ZrO in P4/nmm, #129 | DFT-HSE06 | lowest optical phonon at the zone centre (negative if imaginary) 171.7 cm⁻¹
Co3YB2 in P6/mmm, #191 | PET-OMat-S (machine-learned potential) | volume 11 Å³/atom; vs experimental value: volume = 11.18 Å³/atom (diffraction)
Pb3ZrSr4O12 in P-1, #2, (010) plane strained biaxially by +1.6%, remaining dimensions unchanged | vdW-DF2 | calculated band gap 1.2 eV
Mg2Cd2STe2Se in Amm2, #38 | GLLB-SC | mean electron mass 0.19 m_e
In2GaN3 in P-3m1, at 10 GPa | WC | calculated smallest direct gap 0.986 eV
Ta3W6NbMo2 in Immm | DFT-r2SCAN | lowest optical phonon at the zone centre (negative if imaginary) 130.5 cm⁻¹
HfSn2C3 in P3m1 | GLLB-SC | hole mass (harmonic mean over directions) 0.529 m_e
GaInAlBSb2As2 in Pm, #6 | DFT-HSE06 (remark: doubtful: the gap is so narrow that the bands may be inverted) | mean electron mass 0.16 m_e
Al2SrC2 in P-3m1, #164 | WC (remark: without LO-TO splitting) | top optical phonon 564 cm-1
Ga2AgPSe2 in I-4m2, #119 | DFT-PBEsol | calculated band gap 0.2 eV
Nb2CN in P3m1, #156 | RPA@r2SCAN | energy of formation -0.3 eV/atom
Bi4SnSe7 in P-3m1, #164 | rVV10 | bulk modulus 40 GPa
MgZnSe2 in I-42d | DFT-PBEsol | volume 24 Å³/atom
Sn2HgMgP4 in I-4, #82, uniaxial strain ∥ [001]: +0.8% | MACE-MPA-0 (machine-learned potential) | energy relative to the unstrained cell 0.195 meV/atom | uniaxial stress, positive in tension 0.300 GPa
Mg3Sc2La in P4/mmm, #123 | DFT-PBEsol | lowest optical phonon at the zone centre (negative if imaginary) 77.23 cm⁻¹
Hf3MgN4 in Pm-3m, #221 | DFT-r2SCAN | density of states within about 0.2 eV of the Fermi level 0.143 states/eV per atom
Mo3Ta2N5 in P-6m2, #187 | DFT (LDA) (remark: doubtful: it includes the strain energy of another functional's geometry) | energy of formation -1.3 eV/atom
KNbO3 in P4mm, -4.5% uniaxial strain along [001], other dimensions held | DFT-r2SCAN (remark: doubtful: two programs disagree under PBEsol) | lowest optical phonon at the zone centre (negative if imaginary) -195.1 cm⁻¹
Mg2GeSe4 in I-42m, #121 | DFT-r2SCAN | lowest optical phonon at the zone centre (negative if imaginary) 65.49 cm⁻¹ | mean electronic relative permittivity 4.889 | long-wavelength refractive index (mean over directions) 2.211 | birefringence (extraordinary less ordinary index) 0.032
TaW2 in Cmcm, #63 | DFT-PBEsol | lowest optical phonon at the zone centre (negative if imaginary) 122.1 cm⁻¹
SnSr2O4 in P21/m, #11 | revPBE0 | calculated smallest direct gap 4.957 eV; vs experimental value: SnSr2O4 (Cmce): optical gap = 4.6 eV (roughly, at an unstated temperature, by optical absorption)
Bi2LaO4Br in P4/mmm, #123 | DFT-r2SCAN | volume 19 Å³/atom
K2BaSrI6 in R3, -1.5% biaxial strain in the (0001) plane | DFT-r2SCAN | energy relative to the unstrained cell 1.104 meV/atom | mean in-plane stress, positive in tension -0.233 GPa
GaZn2CuTe4 in I-42m, #121 | r2SCAN0 | calculated band gap 2.6 eV